Simulation summary

Calculations on Ta2WMoAl12 in Pmmm with r²SCAN (remark: doubtful) yield an electronic density of states near the Fermi level (within about 0.4 eV) of 0.349 states/eV per atom.
With PET-MAD-S 1.6 (machine-learned potential), we obtain for Ti2CSn MAX phase in P6_3/mmc, no. 194 (-0.8% (0001) biaxial strain) a ΔE vs. the undeformed cell of 1.593 meV/atom and a mean in-plane stress σ∥ (positive = tensile) of -2.161 GPa.
Calculations on L10 NiFe in P4/mmm, no. 123 (+1% equibiaxial strain in (001), other strain components zero) with EAM (force field) (remark: without LO-TO splitting) yield a highest phonon wavenumber at q = 0 (without LO–TO splitting) of 285 cm⁻¹.
Calculations on TiCl2 in P-3m1 (at 1 GPa) with r²SCAN yield an electronic density of states near the Fermi level (within about 0.2 eV) of 0.635 states/eV per atom.
Calculations on monoclinic ordered In0.8Ga0.2P in Cm, no. 8 with PET-OMat-S+D3(BJ) (machine-learned potential) yield a lowest zone-center optical phonon frequency (negative if imaginary) of 56.93 cm⁻¹.
Calculations on cubic Si3P4 in I-43d, no. 220 with DFT-LDA (remark: doubtful: it includes the strain energy of another functional's geometry) yield a ΔHf of 0.03 eV per atom.
With PBE0, we obtain for Ba2AlTaO6 in P4/mmm a calculated lowest direct bandgap of 3.354 eV.
Calculations on NdGa3 in Pm-3m (-1.6% biaxial strain in the (001) plane) with GGA-PBEsol yield an electronic density of states near the Fermi level (within about 0.4 eV) of 1.592 states/eV per atom, a ΔE vs. the undeformed cell of 4.878 meV/atom and a mean in-plane stress σ∥ (positive = tensile) of -2.704 GPa.
Calculations on orthorhombic TaNb2P3 in Imm2, no. 44 (sheared by +2.25% between the [010] and [100] axes) with PET-OMat-S (machine-learned potential) yield a ΔE vs. the undeformed cell of 4.649 meV/atom and a shearing stress of 4.034 GPa.
With MS2, we obtain for monoclinic PtNiGe in Pm, no. 6 an electronic density of states near the Fermi level (within about 0.4 eV) of 0.280 states/eV per atom.
With GGA-PBEsol, we obtain for tetragonal NbCrN2 in P4/mmm, no. 123 a mean atomic volume of 9.7 Å^3/atom.
With GGA-PBEsol, we obtain for orthorhombic ordered CoGe0.5Si0.5 in Pmn2_1, no. 31 (keeping the Pt2GeSi lattice) a ⟨dNN⟩ of 2.432 Å and a Co-site bond length averaged over the 10 nearest neighbours of 2.718 Å.
With GGA-PBEsol, we obtain for Si2N2O in Cmc21 (remark: without LO-TO splitting) a highest phonon wavenumber at q = 0 (without LO–TO splitting) of 1056 cm⁻¹.
With DFT-LDA, we obtain for tetragonal PbTiO3 in P4mm (-2.4% biaxial strain in the (100) plane) a calculated lowest direct bandgap of 2.623 eV.
Calculations on trigonal InAl2N3 in P3m1, no. 156 with GGA-PBE (remark: doubtful) yield a static dielectric constant κ of 10.4.
With DFT-LDA, we obtain for orthorhombic ordered Ga0.875Al0.125Sb in Pmm2, no. 25 (remark: without LO-TO splitting) a highest phonon wavenumber at q = 0 (without LO–TO splitting) of 330 cm⁻¹.
Calculations on trigonal Pb5SiC2 in P3m1, no. 156 with DFT-LDA yield an electronic density of states near the Fermi level (within about 0.2 eV) of 0.467 states/eV per atom.
With PET-MAD-S 1.6 (machine-learned potential), we obtain for tetragonal GeSb2Te4 in I-4m2, no. 119 a mean atomic volume of 31.8 Å^3/atom.
Calculations on tetragonal LuAlO3 in I4/mcm, no. 140 with HSE06@PBE yield a calculated lowest direct bandgap of 5.876 eV.
Experimentally, BiPd (Cmc21) has a = 8.707, b = 7.203, c = 10.662 Å (diffraction, on the paper's own axes). Experimentally, unstrained BiPd (sobolevskite, P63/mmc) has a density of 11.88 g/cm³ (X-ray density). Calculations on β-BiPd (-0.5% (001) biaxial strain) with GGA-PBE yield a length of lattice vector a of 8.879 Å, a lattice constant b of 7.284 Å, a length of lattice vector c of 10.83 Å, a volumetric mass density of 11.96 g/cm3, a ⟨dNN⟩ of 2.897 Å and a d_min(Pd–first shell) of 2.887 Å.
Calculations on trigonal GeSiCSn in P3m1, no. 156 (+2.4% (0001) biaxial strain) with PET-MAD-S 1.6 (machine-learned potential) yield a ΔE vs. the undeformed cell of 14.08 meV/atom and a mean in-plane stress σ∥ (positive = tensile) of 4.899 GPa.
With r²SCAN, we obtain for hexagonal Ag2O in P-3m1, no. 164 (+4.5% equibiaxial strain in (0001), other strain components zero) a ⟨dNN⟩ of 2.366 Å, a d_min(Ag–first shell) of 2.366 Å and a longest Ag bond length in the first coordination shell of 2.366 Å.
Calculations on InAlN2 in Pmn21 with GGA-PBEsol yield a lowest zone-center optical phonon frequency (negative if imaginary) of 99.84 cm⁻¹.
Calculations on Li2CSe3 in P63/mcm with GGA-PBE yield a ΔHf of -0.30 eV per atom.